Simulation summary

- fluorite-type LaH2 [Fm-3m, #225]: SCAN lattice constant a 5.656 Å [expt.: a = 5.646 Å (diffraction)]
- pyrite-type RhSe2 [Pa-3]: BLYP lattice constant a 6.231 Å [expt.: a = 5.964 Å (C2)]
- Hf3Si2 [P4/mbm, #127]: HSE lattice constant a 7.001 Å, lattice constant c 3.686 Å [expt.: a = 7 Å (U3Si2 type)]
- NbIr [P4/mmm]: BEEF-vdW lattice constant a 2.879 Å, lattice constant c 3.899 Å [expt.: a = 2.848, c = 3.863 Å (diffraction)]
- delta-Er2S3 [P21/m]: r²SCAN lattice constant a 10.069 Å, lattice constant b 3.972 Å, lattice constant c 17.498 Å, cell angle β 98.62 degrees
- Zn2In2S5 [R3m, #160]: optB86b-vdW lattice constant a 3.882 Å, lattice constant c 45.773 Å [expt.: a = 3.85, c = 46.27 Å (diffraction)]
- ScAu [Pm-3m]: PBE+D3 lattice constant a 3.358 Å [expt.: a = 3.37 Å (diffraction)]
- SrHfO3 [Pnma]: PBE+D3 lattice constant a 5.811 Å, lattice constant b 8.175 Å, lattice constant c 5.771 Å [expt.: a = 4.069 Å (perovskite, on the paper's own axes)]
- cubic Rb2S: AM05 lattice constant a 7.766 Å [expt.: a = 7.65 Å (antifluorite)]
- TmIn3 [Pm-3m, #221]: GGA-PBE lattice constant a 4.624 Å [expt.: a = 4.561 Å (ordered Cu3Au type)]
- rock-salt VN [Fm-3m, #225]: OFR2 lattice constant a 4.090 Å [expt.: a = 4.13 Å (NaCl type)]
- TaCl5 [C2/m, #12]: B3LYP (remark: it relaxed far from the starting structure) lattice constant a 29.417 Å, lattice constant b 26.179 Å, lattice constant c 9.682 Å, cell angle β 90.42 degrees
- PrFe4P12 [Im-3, #204]: BEEF-vdW lattice constant a 7.829 Å [expt.: a = 7.815 Å (X-ray diffraction)]
- permingeatite (Cu3SbSe4): HSEsol lattice constant a 5.612 Å, lattice constant c 11.198 Å [expt.: a = 5.654, c = 11.256 Å (298 K)]
- Na2ZnGe2S6 [Cc, #9]: GGA-PBEsol lattice constant a 7.287 Å, lattice constant b 12.312 Å, lattice constant c 11.449 Å, cell angle β 100.85 degrees
- Ag2Nb(S2)(P2S6) [Pnma]: vdW-DF3-opt2 lattice constant a 12.114 Å, lattice constant b 26.643 Å, lattice constant c 6.739 Å [expt.: a = 12.219, b = 26.372, c = 6.752 Å (diffraction, on the paper's own axes)]
- delta-YH2: r2SCAN+D3 lattice constant a 5.177 Å [expt.: a = 5.2 Å (fcc (beta phase, fluorite type), 300 K, quoted from earlier experiments)]
- CePt [Cmcm]: DFT-LDA lattice constant a 3.777 Å, lattice constant b 10.845 Å, lattice constant c 4.297 Å [expt.: a = 3.884, b = 10.845, c = 4.516 Å (diffraction, on the paper's own axes)]
- Y5Sn3 [P63/mcm]: GGA-PBEsol lattice constant a 8.866 Å, lattice constant c 6.479 Å [expt.: a = 8.902, c = 6.536 Å (hexagonal, hP16)]
- BaSn2S5 [Pccn, #56]: MS2 lattice constant a 6.712 Å, lattice constant b 10.801 Å, lattice constant c 11.505 Å [expt.: a = 6.674, b = 10.607, c = 11.394 Å (293 K, diffraction, on the paper's own axes)]
- NaH3Se2O6 [P21/c, #14]: MS2 lattice constant a 5.837 Å, lattice constant b 4.947 Å, lattice constant c 11.547 Å, cell angle β 118.12 degrees
- CaCl2-type CaBr2: HSE lattice constant a 6.647 Å, lattice constant b 6.956 Å, lattice constant c 4.375 Å [expt.: a = 6.584, b = 6.871, c = 4.342 Å (diffraction, on the paper's own axes)]
- wurtzite CdS [P63mc]: SCAN lattice constant a 4.151 Å, lattice constant c 6.741 Å [expt.: a = 4.137, c = 6.716 Å (300 K)]
- Fe3C-type Pd3Si: HSE lattice constant a 5.846 Å, lattice constant b 7.559 Å, lattice constant c 5.235 Å [expt.: a = 5.735, b = 7.555, c = 5.26 Å (diffraction, on the paper's own axes)]
- cubic SiP2: r²SCAN lattice constant a 5.725 Å [expt.: a = 5.705 Å (pyrite)]
- gamma-CsPbI3: PBE+D3 lattice constant a 9.010 Å, lattice constant b 12.479 Å, lattice constant c 8.397 Å [expt.: a = 10.434, b = 4.79, c = 17.761 Å (293 K, diffraction, on the paper's own axes)]
- RbBO2 [R-3c, #167]: revTPSS lattice constant a 13.209 Å, lattice constant c 7.985 Å [expt.: a = 13.157, c = 7.743 Å (293 K, diffraction)]
- W5B21 [P63/m, #176]: PBE0 lattice constant a 8.946 Å, lattice constant c 6.323 Å
- C15 YFe2 [Fd-3m]: GGA-PBEsol lattice constant a 7.123 Å [expt.: a = 7.37 Å (C15)]
- double perovskite La2MgTiO6: B3LYP lattice constant a 5.584 Å, lattice constant b 5.659 Å, lattice constant c 9.691 Å, cell angle β 125.12 degrees [expt.: a = 5.564 Å (powder XRD, on the paper's own axes)]
- perovskite RbMnF3 [Pm-3m, #221]: HSEsol lattice constant a 4.198 Å [expt.: a = 4.25 Å]
- cubic Gd2O3: HSE06+D3 lattice constant a 10.707 Å [expt.: a = 10.813 Å]